Calculated properties

At the GGA-PBEsol level, PdPtLu2 (space group Fm-3m, #225) shows a DOS within ~0.2 eV of EF of 0.508 states/eV per atom, a VRH shear modulus G of 44.07 GPa, a Hill-averaged Young's modulus of 118.3 GPa, an elastic modulus C11 of 173.8 GPa, an elastic modulus C12 of 100.5 GPa and an elastic modulus C44 of 49.85 GPa.

According to GGA-PBEsol, Zn4SiGeO8 (space group F-43m, #216) (remark: without LO-TO splitting) has a highest Γ-point phonon frequency of 771 cm^-1.

According to PBEsol+DMFT, PtPdTe4 (space group P21/c) has a long-time d-shell moment in the paramagnet (maximum over sites) of 0.032 Bohr magnetons, a maximum equal-time d-shell moment of 0.758 Bohr magnetons and a quasiparticle mass renormalization of 1.013.

According to DFT-LDA, wolframite-type magnesium molybdate has an electron effective mass of 1.64 mₑ.

At the optB86b-vdW level, In2Mg2O5 (space group R3m, #160) (uniaxial [0001] strain of -1.5%) shows a calculated smallest direct gap of 1.734 eV.

According to TM, Nb2SbAu9 (space group P-3m1) (remark: doubtful: a missing or small moment may come from starting with too little spin, or none) has a DOS within ~0.4 eV of EF of 0.898 states/eV per atom.

According to DFT-LDA, NiAsTe (space group Pmn2_1, #31) (remark: without LO-TO splitting) has a highest Γ-point phonon frequency of 250 cm^-1.

According to r²SCAN, B6NP5 (space group Pmm2, #25) has a V/N of 10.7 Å^3/atom.

According to r2SCAN+D3(BJ)-ATM, Li2LaAlO4 (space group I-42m) (remark: without LO-TO splitting) has a highest Γ-point phonon frequency of 704 cm^-1.

As measured, Au4V (I4/m) has an ordered moment of 1 μB (for V, pulsed-field magnetization). According to HSE, Au4V (space group I4/m, #87) (remark: not the ground state) has a DOS within ~0.2 eV of EF of 0.299 states/eV per atom, a spin polarization near EF of 18.56 % and a largest single-site spin moment (m_max) of 2.204 Bohr magnetons.

According to GGA-PBEsol, Al4BiAsSb2 (space group R3m) has a V/N of 28.2 Å^3/atom.

According to G0W0+BSE, K2NiF4-type ZrBa2O4 has a binding energy of the lowest zero-momentum exciton of 0.515 eV and a RI at 589 nm (incl. excitons) of 2.098.